How well do first-principles methods describe NaZnSb (P4/nmm)?

Lattice thermal conductivity at 300 K
- calculated, Boltzmann equation in PET-MAD (on a structure that the potential relaxed and DFT didn't), by the Boltzmann equation in a learned potential: 1.5 W/(m K)
- lab: 1.5 W/(m K) (thermal conductivity, polycrystal, 100% dense, 295 K, less the electrons' part, total less Wiedemann-Franz part)